Ca4OCl6 (P63mc): theory against experiment

Lattice constant a: calculated: DFT (r2SCAN) 9.055 Å | measured: 9.07 Å; 9.033 Å (single crystal, 173 K, single-crystal X-ray diffraction)
Lattice constant c: calculated: DFT (r2SCAN) 6.85 Å | measured: 6.86 Å